Computed values

Formula, Symmetry, Case, Functional, Remark, Result, expt.
CuTiTeO5, Pmma, -, r2SCAN+rVV10, -, mass density 5.67 g/cc; decomposition energy (negative if stable) 123 meV atom⁻¹; cohesive energy Ec 5.00 eV atom⁻¹, -
Ti4Fe3RuRh3Sn4, No. 215, -, r²SCAN, -, bulk elastic modulus 158 GPa, -
K2CuMn2(SH)S3, No. 26, -, r²SCAN, -, mass density 2.97 g/cc; decomposition energy (negative if stable) 31 meV atom⁻¹; cohesive energy Ec 3.61 eV atom⁻¹, -
Cs4GeO3(NH2)2, No. 14, -, r²SCAN, -, V/N 19.0 Å³/atom, -
Cu2MgO4, No. 227, -, r²SCAN, -, calculated energy gap 0.60 eV, -
Nb4P3N, No. 194, -, r2SCAN+rVV10, -, V/N 14.4 Å³/atom, -
chalcopyrite magnesium germanium diarsenide, -, -, "the learned potential PET-MAD, at its own relaxed structure and not DFT's", -, mean atomic volume of the MLFF-optimized structure 24.80 Å³/atom; formation energy from a machine learning potential at its own optimized geometries -0.344 eV atom⁻¹; machine-learned force field energy above the hull of competing phases at MLFF-optimised geometries 16 meV atom⁻¹, -
NaIn2Bi, No. 139, -, r2SCAN+rVV10, -, E_f -0.16 eV atom⁻¹, -
ordered K1.5Na0.5NpO3, No. 12, -, r²SCAN, -, calculated energy gap 1.37 eV, -
barium disulfide, No. 15, -, HSEsol, -, V/N 28.5 Å³/atom, volume = 29.04 Å³/atom (diffraction)
Ta4Ir5As5, No. 82, -, GGA-PBEsol, -, V/N 18.8 Å³/atom, -
ScIrSbTe5, No. 12, -, r2SCAN+rVV10, -, V/N 28.7 Å³/atom, -
GeSi2O6, C2/c, -, r²SCAN, -, E_f -2.59 eV atom⁻¹, -
Sr4CoN3, P2/m, -, r²SCAN, -, V/N 23.3 Å³/atom, -
Cu5Se3, No. 18, -, r2SCAN+rVV10, -, net magnetic moment μ 0.00 Bohr magnetons per atom, -
GdTaO4, P21/c, -, r²SCAN, the magnetic order is undecided, maximum magnetic moment on an individual atom 6.85 μB; magnetic polarization J 0.00 T; FM stabilisation energy against the most favourable competing order -1 meV per magnetic atom, "GdTaO4 (C2/c): saturation moment per atom = 1.147 μB (powder, saturating magnetisation at 2 K and 9 T)"
ordered Mg0.75Cd0.25Te, No. 215, -, r2SCAN+rVV10, -, E_f -0.90 eV atom⁻¹, -
copper(II) oxide, No. 55, -, r2SCAN+U, -, E_f -0.79 eV atom⁻¹, "CuO (tenorite, C2/c): formation enthalpy = -157.3 kJ/mol, or -0.8152 eV/atom (298 K)"
ordered In0.5Al0.5Te, No. 160, -, r2SCAN+rVV10, -, net magnetic moment μ 0.00 Bohr magnetons per atom, -
NiCuAu2, No. 123, "double counting: fixed, bands: r2scan, kelvin: 600", "r2SCAN+DMFT at 600 K with a fixed double counting, paramagnetic", -, DMFT spectral gap in the paramagnetic state 0.0 eV; largest persistent on-site moment along one axis in the paramagnetic DMFT solution 0.17 μB; largest equal-time local moment along one axis in DMFT 0.96 μB, -
Cs4SnTe4, No. 215, -, r2SCAN+rVV10, -, V/N 49.0 Å³/atom, -
AgMn2AlTe4, I-42m, -, r2SCAN+rVV10, -, mass density 5.14 g/cc; decomposition energy (negative if stable) 12 meV atom⁻¹; cohesive energy Ec 3.45 eV atom⁻¹, -
NaAg2Cu2Fe5Se10, No. 16, -, HSE, -, calculated energy gap 1.64 eV, -
sodium hexafluoroantimonate(V), No. 148, -, diffusion Monte Carlo on cohesion (with LDA's fixed nodes), -, DMC cohesive energy 3.95 eV atom⁻¹, -
Cs2PbCdO4, I-4, (101) surface, r²SCAN, may be polar, γ_surf 0.48 J m⁻², -
ZrSnSe3, Pnma, (100) surface, r²SCAN, -, γ_surf 0.13 J m⁻², -
KTlBr4, Pnma, -, r²SCAN, -, r2SCAN-calculated ε_inf 3.27, -
GeMoSe5, No. 4, -, r2SCAN+rVV10, -, E_f -0.41 eV atom⁻¹, -
V6Fe12Ga5Ge, Cmmm, -, r²SCAN, -, maximum magnetic moment on an individual atom 2.15 μB; magnetic polarization J 0.00 T; absolute DOS spin polarization at EF 0.00 %, -
Ca2Ag2SiO5, No. 40, -, r²SCAN, -, calculated energy gap 0.66 eV, -
CoAl3O4F4, No. 25, -, r2SCAN+U+rVV10, -, E_f -3.04 eV atom⁻¹, -
Zr2Cr3Si5, No. 72, -, r²SCAN, -, V/N 14.6 Å³/atom, -